How well do first-principles methods describe Cu2As2O7 (C2/c)?

Volume. Calculations give 12.58 Å³/atom with r²SCAN and 12.53 Å³/atom with r2SCAN+U. Measurements give 12.40 Å³/atom (293 K, diffraction).

Néel temperature. Calculations give 60 K with r²SCAN. In the lab it is 10 K (roughly, from the magnetic susceptibility, on a single crystal).